Computed values

C20H17ClN2O4 in P1, at 8 GPa by PBEsol0 => calculated minimum direct band gap 4.629 eV
cubic perovskite BaTiO3, at 4 GPa by GW (G0W0@PBEsol) => calculated minimum direct band gap 3.308 eV; vs measured: BaTiO3 (Pm-3m) at ambient pressure: band gap 3.41 eV (thermal gap from high-temperature equilibrium conductivity (above 600 C), conductivity minimum vs PO2)
K4CuAgSbBi in Cm, monoclinic, +1.5% uniaxial strain along [001] by evGW@r²SCAN => calculated minimum direct band gap 2.188 eV
PbCd2STe2 in Imm2 by GLLB-SC => calculated minimum direct band gap 2.155 eV
Tl2CuAuI6 in I4/mmm, tetragonal by hybrid DFT (HSE06) => calculated minimum direct band gap 1.191 eV
Mg2SnSe4 in Fd-3m, cubic by DFT (r2SCAN) (remark: doubtful: the gap is so narrow that the bands may be crossed or inverted) => calculated minimum direct band gap 0.050 eV
Ge2N2O in Cmc2_1, orthorhombic, -0.75% uniaxial strain along [100] by DFT (r2SCAN) => calculated minimum direct band gap 3.527 eV
Mg2Ga2S5 in P-3m1, trigonal, -1% biaxial strain in the (0001) plane by DFT (LDA) => calculated minimum direct band gap 1.245 eV
CdSnZn2Te4 in I-4, +1.5% biaxial strain in the (001) plane, other dimensions held by CAM-B3LYP => calculated minimum direct band gap 4.272 eV
chalcopyrite CuInS2 in I-42d, tetragonal by hybrid DFT (HSE06) => calculated minimum direct band gap 1.333 eV; vs measured: band gap 1.53 eV (chalcopyrite, single crystal, 300 K, spectroscopic ellipsometry)
Ba2BiAsO6 in Fm-3m, cubic by hybrid DFT (HSE06) => calculated minimum direct band gap 3.959 eV, orientationally averaged effective hole mass (harmonic average) 0.620 mₑ
BiCuO2 in R-3m, rhombohedral by hybrid DFT (HSE06) => calculated minimum direct band gap 2.993 eV, orientationally averaged effective hole mass (harmonic average) 1.313 mₑ, VRH shear modulus G 24.47 GPa, Hill-averaged Young's modulus 68.32 GPa, stiffness matrix element C11 146.9 GPa, stiffness matrix element C12 70.04 GPa
AgGaP2Se6 in P-31c, trigonal, +1% biaxial strain in the (0001) plane by HSE06+D3 => calculated minimum direct band gap 1.521 eV; vs measured: unstrained AgGaP2Se6 (α, orthorhombic, Pbca): band gap 2.6 eV
Ba2BiSb3S8 in Cm, monoclinic by r²SCAN50 => calculated minimum direct band gap 4.109 eV
chalcopyrite ZnGeAs2 in I-42d, tetragonal, at 0.5 GPa by B1WC => calculated minimum direct band gap 1.163 eV; vs measured: ZnGeAs2 (chalcopyrite, I-42d) at ambient pressure: band gap 1.15 eV (300 K)
TlF in P63/mmc by hybrid DFT (HSE06) => calculated minimum direct band gap 3.934 eV